Simulation summary

| Compound | Space group | Case | experiment | Functional | Remark | Magnetization M [μ_B/atom] |
|---|---|---|---|---|---|---|
| Fe5Co6In | Immm | +1.6% biaxial strain in the (001) plane | - | HISS | - | 2.10 |
| Ti2Si5C5Sn2 | R3m | - | - | r2SCAN | - | 0.04 |
| Fe7Pb | I4/mmm, no. 139 | - | - | HSE06 | doubtful: it relaxed to a cell whose proportions differ from the given one's by over 8% | 2.57 |
| CoNi4Pd3 | Cmmm, no. 65 | - | - | r2SCAN | - | 0.78 |
| MgMnSe2 | P-4m2, no. 115 | - | - | AM05 | - | 1.25 |
| Hf3Co8Cu | R3m | - | - | rMS-RPBEl | - | 0.68 |
| Tl2LiMnH6 | P-3m1 | - | - | r2SCAN+SOC | - | 0.20 |
| MoMnIrGe | F-43m | +2% uniaxial strain along [001] | - | r2SCAN | doubtful | 0.52 |
| Mn2Pt3Ni3 | Cm, no. 8 | - | - | HSE06 | not the ground state | 1.44 |
| Fe5BiSe4 | Immm, no. 71 | - | - | HSE06 | not the ground state | 1.90 |
| Ba2MnMoO6 | Fm-3m, no. 225 | - | - | optB88-vdW+SOC | - | 0.35 |
| CoNiAgCu | Pmm2, no. 25 | +0.5% uniaxial strain along [001] | - | r2SCAN | - | 0.64 |
| LaMnSiN | P4/nmm, no. 129 | -3.6% uniaxial strain along [001], other dimensions held | - | HSE06 | - | 0.66 |
| BaFe4O7 | P63/m | +2.25% uniaxial strain along [1-100], other dimensions held | - | r2SCAN | not the ground state | 1.67 |
| FePt3 | P4/mmm, no. 123 | - | Fe0.25Pt0.75 (alloy, Fm-3m): saturation moment per atom 0.94 μB (4.2 K, magnetization) | PBEsol+SOC | not the ground state | 0.85 |
| NaPrRuH6 | P4/nmm, no. 129 | - | - | r2SCAN | - | 0.22 |
| CoCu2Al4 | R-3m, no. 166 | - | - | HSE06 | - | 0.27 |
| Ag2CuF4 | Cmce, no. 64 | -0.5% biaxial strain in the (001) plane | - | SCAN | - | 0.14 |
| Ni2Pd8Ga | C2/m, no. 12 | spins ferromagnetic | - | PBEsol | - | 0.25 |
| Ni2AuZn | P4/mmm, no. 123 | at 7.5 GPa | - | HISS | doubtful: the cell isn't fully relaxed | 0.50 |
| CrPt6Au | P4/mmm, no. 123 | spins ferromagnetic | - | WC | - | 0.29 |
| SmMn2Sn2 | I4/mmm | - | - | HSE06 | not the ground state | 2.83 |
| IrMn3Ag2 | Pm, no. 6 | - | - | PBEsol | - | 0.56 |
| Mn5CuGe2 | Amm2, no. 38 | -2% uniaxial strain along [010] | - | HSE06 | - | 2.48 |
| Gd2Ni8SiGe | Immm, no. 71 | - | - | PBEsol | - | 1.18 |
| ZrMnO4 | P21/c, no. 14 | on the lattice of TiMnO4 | - | PBEsol | - | 0.00 |
| La2Rh4FeSb3 | P-4m2, no. 115 | - | - | PBEsol | - | 0.31 |
| WCu2Co | R-3m, no. 166 | - | - | PBEsol | - | 0.40 |
| V3Se4Te2 | P-6m2, no. 187 | - | - | mTASK | - | 0.36 |
| manganese monotelluride | F-43m, no. 216 | +1.5% biaxial strain in the (111) plane | - | WC | - | 2.43 |
| Cr3Au5 | Cmmm, no. 65 | at 6 GPa | - | r2SCAN | not the ground state | 1.60 |
| NiFe2Se4 | C2/m | -1.5% biaxial strain in the (001) plane | - | PBEsol | - | 0.18 |